Computed values

Nb2Ga [I4/mmm], on the lattice of Nb2Sn
functional: r2SCAN
electronic density of states near the Fermi level (within about 0.2 eV): 1.023 states/eV per atom
avg. Fermi velocity vF: 2.539 10⁵ m/s
Hill-averaged Poisson ratio: 0.309
longitudinal wave speed cL in a polycrystal: 4.602 km/s
transverse wave speed cT in a polycrystalline solid: 2.420 km/s
θD^el: 301.3 K

Sc2AsSb [#123]
functional: MACE-MPA-0 (machine-learned potential)
B0: 72 GPa

In3AlP2Sb2 [P3m1], -0.5% biaxial strain in the (10-10) plane
functional: LAK
E_strained − E_unstrained: 0.398 meV/atom
average in-plane stress (tensile positive): -0.486 GPa

ZnInGaSnN4 [#38], Cm ordering, 50% unlike pairs
functional: r2SCAN
energy relative to the ordered Pm structure: 19.15 meV/atom

Pb4MgS2Se3 [#166]
functional: MS-PBEl
remark: doubtful: it includes the strain energy of another functional's geometry
enthalpy of formation: -0.61 eV per atom

NpCu4Al8 [I4/mmm], +1.5% biaxial strain in the (001) plane
functional: PET-OMat-S (machine-learned potential)
volume per atom: 15.6 Å^3/atom

yttrium tantalum niobium oxide Y2TaNbO8 [#3]
functional: PBEsol
enthalpy of formation: -3.31 eV per atom

Cu4ReTe3Se [Cm]
functional: PBEsol
volume per atom: 21.3 Å^3/atom

GaAl4AsSb4 [#44]
functional: PBEsol
theoretical band gap: 0.55 eV

Mg4Te2I3Br [#8]
functional: r2SCAN+D3(BJ)
theoretical Eg (direct): 2.080 eV

Ba2ZnAl [Imm2], -2.25% biaxial strain in the (100) plane
functional: optB88-vdW
remark: doubtful: the k-mesh, or the interpolation on it, may be too coarse
electronic density of states near the Fermi level (within about 0.2 eV): 0.801 states/eV per atom
avg. Fermi velocity vF: 3.549 10⁵ m/s
E_strained − E_unstrained: 7.218 meV/atom

cadmium zirconium nitride CdZrN2 [#141]
functional: LDA
B0: 198 GPa

tantalum molybdenum nitride TaMoN2 [#25], Pmm2 ordering, 50% unlike pairs
functional: r2SCAN
length of lattice vector a: 2.862 Å
b: 2.904 Å
c-axis length: 15.06 Å
mass density: 12.13 g/cm^3
mean nearest-neighbour distance: 2.193 Å

intermetallic Sc3CoAg2 [#65], (001) biaxial strain, ε = +1.2%
functional: r2SCAN
maximum distance from Sc to its first-shell neighbors: 3.571 Å
perpendicular strain ε⊥ along the (001) normal: -1.437 %

zirconium titanate (ZrTiO4) [#119]
functional: LAK
theoretical Eg (direct): 3.071 eV
lab value: ZrTiO4 (alloy, Pbcn): band gap = 3.65 eV (diffuse reflectance at room temperature)

LaFe2Si2N [Cmmm]
functional: PBEsol+DMFT
remark: not the ground state
maximum PM-phase persistent d-shell moment: 0.983 Bohr magnetons
largest instantaneous d-shell magnetic moment: 1.910 Bohr magnetons
quasiparticle mass enhancement: 2.238